DFT results

PET-OMat-S (machine-learned potential) predicts that Ni8CuRhAl10 in I4/mmm (+4.5% biaxial strain in the (001) plane, other dimensions held) has an energy relative to the unstrained cell of 45.87 meV/atom and a mean in-plane stress, positive in tension of 11.98 GPa. r²SCAN-L gives Co8Fe4SnSi3 in Pm-3m a volume of 11.6 Å³/atom. TM predicts that PtSeS in P2/m, No. 10 (P2/m ordering, 58% unlike pairs) (remark: doubtful: it includes the strain energy of another functional's geometry) has an energy relative to the P2/m order with 67% unlike pairs of 1.719 meV/atom. DFT (PBEsol) predicts that RuIr8 in I4/mmm, No. 139 (under uniaxial strain of +1.5% in the [100] direction) has a computed band gap of 0.00 eV. DFT (PBEsol) predicts that L10 NiFe in P4/mmm (+2.25% shear strain between [001] and [100]) has a density of states within about 0.2 eV of the Fermi level of 0.646 states/eV per atom, a mean Fermi velocity of 4.507 10⁵ m/s, a spin polarisation near the Fermi level of -31.17 %, a largest spin moment on one atom of 2.532 μB, an energy relative to the unstrained cell of 2.501 meV/atom and a shear stress of 3.294 GPa. Experiment gives unstrained NiFe (alloy, Fm-3m) an ordered moment of 2.6 μB (for Fe, neutron diffuse scattering). DFT (r2SCAN) gives Ru2CuAl6 in C2/m, No. 12 a volume of 13.8 Å³/atom. rev-vdW-DF2 predicts that Ta2WVS8 in Imm2, No. 44 (at p = 1.5 GPa) has a density of states within about 0.4 eV of the Fermi level of 0.568 states/eV per atom. r²SCAN0 predicts that NaSnAs in P63mc, No. 186 has a computed band gap of 1.46 eV. Experimentally, NaSnAs (P63mc) has a band gap of 0.65 eV (powder, diffuse reflectance). DFT (r2SCAN) gives CaAg2Si2 in I4/mmm, No. 139 (+1.2% equibiaxial strain in (100)) a density of states within about 0.2 eV of the Fermi level of 0.275 states/eV per atom, an energy relative to the unstrained cell of 2.957 meV/atom and a mean in-plane stress, positive in tension of 1.973 GPa. DFT (PBEsol) gives LiSnNO in Pmmn, No. 59 (at the lattice parameters of LiTiNO) a mean electron effective mass of 0.33 m_e. DFT (r2SCAN) predicts that CrPt4 in I4/m (remark: not the ground state) has a net magnetic moment of 0.58 μB/atom. MACE-MPA-0 (machine-learned potential) predicts that TaMo2O8 in C2/m, No. 12 (remark: without LO-TO splitting) has a highest zone-center phonon frequency of 869 cm-1. DFT (r2SCAN) gives TiMn2Pt in P4/mmm, No. 123 (up-up-down-down magnetic structure) a net magnetic moment of 0.00 μB/atom. DFT-LDA predicts that Ag2FeCuSb2O8 in P-4, No. 81 has a density of states within about 0.4 eV of the Fermi level of 0.345 states/eV per atom, a spin polarisation near the Fermi level of -31.60 % and a largest spin moment on one atom of 3.615 μB. r²SCAN+D3(BJ) gives V2CAs2 in R-3m, No. 166 (-0.75% equibiaxial strain in (0001)) a strain normal to the (0001) plane of 0.531 %. DFT (r2SCAN) gives In2Al3As3P2 in Imm2, No. 44 a computed smallest direct gap of 1.586 eV. r²SCAN+SOC gives Lu2Rh5B4 in Fmmm, No. 69 a density of states within about 0.4 eV of the Fermi level of 0.296 states/eV per atom. HSE06@PBE gives monoclinic HfO2 in P21/c a computed band gap of 5.88 eV. When it is measured, the band gap is 5.8 eV (monoclinic). DFT (PBEsol) gives La4Zn3 in R-3, No. 148 an elastic constant C33 of 79.80 GPa, an elastic constant C44 of 13.93 GPa, a Poisson's ratio (Hill average) of 0.345, a longitudinal speed of sound in a polycrystal of 3.139 km/s, a transverse speed of sound in a polycrystal of 1.528 km/s and an elastic Debye temperature of 172.8 K. DFT (r2SCAN) predicts that D022 ZrAl3 has an elastic Debye temperature of 595.4 K. DFT-LDA gives Pb2CdCl6 in P-31m, No. 162 (remark: without LO-TO splitting) a highest zone-center phonon frequency of 223 cm-1. DFT (PBEsol) gives Ba2SnWS6 in Pmn21, No. 31 (remark: doubtful: the gap is so narrow that the bands may be inverted) a mean electron effective mass of 1.44 m_e. DFT (PBEsol) gives In2AlGaS4 in P1, No. 1 a formation energy of -0.67 eV/atom. DFT (PBEsol) gives BaFeCoO6 in P312, No. 149 (at p = 1.5 GPa) a bulk modulus of 111 GPa. DFT (PBEsol) predicts that MnFe2Co4Pt2 in P3m1, No. 156 has a volume of 12.1 Å³/atom. WC gives In3Al2As5 in R-3m, No. 166 a volume of 21.2 Å³/atom. vdW-DF3-opt2 gives PdCdIn4 in P4/mmm a density of states within about 0.2 eV of the Fermi level of 0.377 states/eV per atom. DFT (r2SCAN) predicts that Hf2FeCo2 in Immm, No. 71 (remark: doubtful: it includes the strain energy of another functional's geometry) has a formation energy of -0.23 eV/atom. DFT (r2SCAN) predicts that NiCu7 in I4/mmm has a lattice constant a of 3.572 Å, a lattice constant c of 14.14 Å, a density of 9.267 g/cm³ and a mean distance to the nearest neighbour of 2.506 Å. DFT (r2SCAN) gives Zr4AuC2As in P-6m2, No. 187 a density of 8.185 g/cm³, a mean distance to the nearest neighbour of 2.471 Å, a lattice constant a of 3.428 Å, a lattice constant c of 13.18 Å and a mean distance from the Zr site to its 3 nearest neighbours of 2.353 Å. DFT (r2SCAN) gives Ge2SnS2Te in P3m1 a computed band gap of 0.41 eV. PET-OMat-S (machine-learned potential) predicts that Ti5VAlC3 in R3m, No. 160 has a formation energy of -0.61 eV/atom.